Calculated properties

Mg3Ca in I4/mmm was studied in HSE, where its V/N equals 27.4 Å³ per atom.

Within MS-PBEl, MgHgS2 in P3m1 is found to have a V/N of 24.8 Å³ per atom.

Within LDA, CsPS2 in R-3m is found to have a V/N of 22.5 Å³ per atom.

CdSnF6 in P312 was studied in LDA, where its V/N equals 13.7 Å³ per atom. Measurements on CdSnF6 (R-3) find a volume of 15.06 Å³/atom (diffraction).